TiReSi (P-62m)
functional: PBEsol+DMFT
calculated VBM–CBM gap: 0.00 eV

Cs2TlInTe2 (Pm)
functional: DFT (LDA)
formation energy per atom: -0.64 eV atom⁻¹

tetragonal scheelite BiVO₄, (110) biaxial strain, ε = -3%
functional: optB88-vdW
mean atomic volume: 12.9 Å³ per atom
observed: unstrained BiVO4 (Pbcn): volume 13.51 Å³/atom (diffraction)

CaAuO₂ (C2/m, monoclinic)
functional: DFT-PBEsol
hole eff. mass (directional harmonic avg.): 0.600 m0
Voigt–Reuss–Hill shear modulus: 39.70 GPa
Young's modulus (Voigt–Reuss–Hill average): 105.7 GPa
Hill-averaged Poisson ratio: 0.331
longitudinal wave speed c_L in a polycrystal: 4.398 km/s